Calculated properties

| crystal | symmetry | case | experiment | method | remark | result |
|---|---|---|---|---|---|---|
| BP | P-6m2 | +2% biaxial strain in the (0001) plane | unstrained BP (zinc blende, F-43m): highest zone-centre phonon 794 cm⁻¹ (300 K, Raman scattering) | rev-vdW-DF2 | without LO-TO splitting | maximum zone-center phonon frequency (no LO-TO splitting) 894 1/cm |
| trigonal Ca2NCl | P-3m1 | - | - | PBE+D3 | - | average volume per atom 19 A^3/atom |
| cubic BaZrO3 | Pm-3m | - | smallest direct gap 4.89 eV (cubic perovskite, UV-visible transmittance) | AM05 | - | theoretical direct band gap 3.321 eV |
| TiVSi2 | Pmmm | - | - | r2SCAN | - | enthalpy of formation -0.4 eV atom⁻¹ |
| monoclinic Hf4Zr2CP5 | Cm | - | - | MACE-MPA-0 (machine-learned potential) | - | Voigt–Reuss–Hill shear modulus 84.03 GPa; E_Hill 209.5 GPa; Poisson's ratio νH in the Hill approximation 0.247; longitudinal sound velocity vl (polycrystalline) 5.363 km/s; transverse elastic wave velocity in the polycrystal 3.110 km/s; Debye temperature derived from elastic moduli 400.1 K |
| SiCO4 | P63mc | - | - | SevenNet-0+D3(BJ) (machine-learned potential) | - | lowest optical-branch frequency at the BZ center (negative for an imaginary mode) -196.9 1/cm |
| tetragonal HfZr2TiO8 | I-4 | uniaxial [110] strain of -1% | - | PBEsol | - | lattice parameter c 10.36 Å; density ρ 6.840 g/cm3; average distance from each atom to its closest neighbor 1.974 Å; shortest center-to-vertex distance in the Hf coordination polyhedron 2.036 Å; maximum first-shell bond length around hafnium 2.052 Å; mean transverse strain ε_trans 0.519 % |
| SnSSe | - | sheet, +2.4% uniaxial strain along a shortest lattice vector, other dimensions held | - | PBEsol | - | theoretical band-gap energy 0.8 eV |
| 1T-TaS2 | - | 4 GPa | TaS2 (Fmm2) at ambient pressure: volume 35.06 Å³/atom (diffraction) | PBE+D3(BJ) | - | average volume per atom 17 A^3/atom |
| hexagonal NbW2MoSe8 | P-6m2 | - | - | GFN1-xTB (tight binding) | - | single-crystal elastic constant C33 87.95 GPa; single-crystal elastic constant C44 8.31 GPa |
| TiRuNiAl | P4mm | - | - | PET-OMat-S (machine-learned potential) | - | single-crystal elastic constant C44 78.61 GPa; Poisson's ratio νH in the Hill approximation 0.288; longitudinal sound velocity vl (polycrystalline) 6.405 km/s; transverse elastic wave velocity in the polycrystal 3.497 km/s; Debye temperature derived from elastic moduli 487.1 K |
| orthorhombic Ge5Si | Imm2 | - | - | GFN1-xTB (tight binding) | - | theoretical band-gap energy 0.3 eV |
| rhombohedral Ag3CuCl2Br2 | R-3m | 1 GPa | - | PBE | doubtful: the gap is so narrow that the bands may be crossed or inverted | theoretical direct band gap 0.063 eV |
| cubic Hf3NbO8 | Pm-3m | 4.5 GPa | - | PBEsol | - | average volume per atom 10 A^3/atom |
| tetragonal LiYSi2O6 | P4/mmm | 4 GPa | - | PET-OMat-S (machine-learned potential) | - | average volume per atom 9 A^3/atom |
| hexagonal MgZn2O3 | P63mc | 12 GPa | - | PW91 | - | average volume per atom 11 A^3/atom |
| trigonal ordered ZrS0.5Se1.5 | P3m1 | - | - | rev-vdW-DF2 | - | single-crystal elastic constant C33 41.05 GPa; single-crystal elastic constant C44 12.06 GPa |
| monoclinic GeSn2N4 | P21/m | shear strain of +3.6% between the [100] and [010] directions | - | LDA | - | electron effective mass 0.14 mₑ |
| orthorhombic Zn5SSe2Te2 | Imm2 | [100] axis strained by -2.4%, remaining dimensions unchanged | - | r2SCAN | - | electron effective mass 0.14 mₑ |
| monoclinic Ti2Si2N4SO | Cm | biaxial ε∥ = -1.5%, (001) plane | - | PBEsol | - | theoretical band-gap energy 1.9 eV |
| rhombohedral ordered Sn0.5Ge0.5Te | R-3m | - | - | PBEsol | - | average volume per atom 28 A^3/atom |
| C15 ScAl2 | - | - | - | r2SCAN | - | D(E) averaged from about 0.2 eV below to about 0.2 eV above EF 0.563 states/eV per atom |
| orthorhombic AgBiF4 | Cmmm | - | - | GW (G0W0@PBE) | - | theoretical direct band gap 4.085 eV |
| Ba2TiPbO6 | Amm2 | +1.5% biaxial strain in the (001) plane | - | PBE | - | E_strain 4.440 meV/atom; average in-plane stress (tensile positive) 3.171 GPa |
| rhombohedral Li2TaNbO6 | R-3 | - | - | PBE | without LO-TO splitting | maximum zone-center phonon frequency (no LO-TO splitting) 868 1/cm |
| monoclinic InGa2Al3Sb6 | Pm | - | - | LDA | doubtful: it includes the strain energy of another functional's geometry | enthalpy of formation -0.1 eV atom⁻¹ |
| tetragonal Fe2RhNi | P4/mmm | uniaxial [001] strain of +1.5% | - | PBE | - | D(E) averaged from about 0.2 eV below to about 0.2 eV above EF 1.089 states/eV per atom; spin polarization near the Fermi level -75.34 %; maximum site-projected spin moment 3.171 μ_B; E_strain 1.551 meV/atom; uniaxial stress σ (positive in tension) 2.384 GPa |
| InGaS2 | - | sheet, on the lattice of InGaSe2 | - | PW91 | - | CBM depth below vacuum 5.1 eV |
| monoclinic WMoS2Se2 | Cm | shear strain of +3.6% between the [010] and [001] directions | WMoS2Se2 (alloy, P63/mmc): optical gap 1.74 eV (nanostructure, UV-Vis absorbance) | PBE0@PBE | - | theoretical direct band gap 2.536 eV |
| WNi | P4/mmm | - | - | r2SCAN | without LO-TO splitting | maximum zone-center phonon frequency (no LO-TO splitting) 224 1/cm |
| MnI2 | - | sheet, +1% uniaxial strain along a shortest lattice vector | - | PBE | - | magnetic moment per atom 0.0 μ_B/atom |
| enargite-type Cu3PSe4 | - | biaxial ε∥ = -1%, (100) plane | Cu3PSe4 (Pmn21): a = 7.685, b = 6.656, c = 6.377 Å (diffraction, on the paper's own axes) | r2SCAN | - | lattice constant a 7.744 Å; b lattice parameter 6.600 Å; lattice parameter c 6.311 Å; density ρ 5.533 g/cm3; average distance from each atom to its closest neighbor 2.305 Å; shortest center-to-vertex distance in the Se coordination polyhedron 2.252 Å |